First-principles data

DFT-r2SCAN run on SD-Li2PNO2, +2% (010) biaxial strain finished: volume = 9.8 Å³/atom
TPSS run on In2GaAlO6 (indium gallium aluminum oxide) [P-6m2] finished: volume = 11.5 Å³/atom
DFT-PBE run on rock salt sodium fluoride, -1% strain applied along the [110] axis finished: volume = 12.9 Å³/atom; vs lab value: unstrained NaF (Fm-3m): volume 12.44 Å³/atom (303 K, diffraction)
PET-MAD-S 1.6+D3(BJ) (machine-learned potential) run on AlB6N7 [Fmm2] finished: volume = 9.4 Å³/atom
DFT-PBEsol run on PbCdSSe [Pmm2] finished: volume = 25.3 Å³/atom
SevenNet-0 (machine-learned potential) run on cubic SrZrO3 [Pm-3m] finished: volume = 14.8 Å³/atom; vs lab value: SrZrO3 (Pnma): volume 13.79 Å³/atom (diffraction)
Stillinger-Weber (force field) run on Hg4S3Te [I-42m], ordered I-42m structure finished: volume = 27.0 Å³/atom
Stillinger-Weber (force field) run on Cd2SSe [R3m], +2% (0001) biaxial strain finished: volume = 27.0 Å³/atom
PBE+D3(BJ) run on WReS3Te [P3m1] finished: volume = 18.6 Å³/atom
DFT-r2SCAN run on Ni3Cu3Ge2 (nickel copper germanide) [R3m], at p = 3 GPa finished: volume = 11.5 Å³/atom
PBE+U run on Ba3SrCrO6 [C2/c] finished: volume = 16.9 Å³/atom
DFT-PBE run on Nowotny–Juza lithium zinc phosphide finished: volume = 15.8 Å³/atom; vs lab value: volume 16.08 Å³/atom (diffraction)